Calculated properties

formula	space group	case	functional	mean atomic volume [Å^3/atom]	observed
ordered Ga0.5Al0.5N	P3m1	-2.4% biaxial strain parallel to (0001)	DFT-PBE	11	-
ordered Ga1.5Al0.5NP	Cmm2	+2.4% biaxial strain parallel to (001)	DFT-PBEsol	16	-
MgCNi3	Pm-3m	-	revTPSS	11	-
CsSnI3	P4/mbm	-	DFT-PBE	49	CsSnI3 (Pnma): volume 43.59 Å³/atom (300 K, diffraction)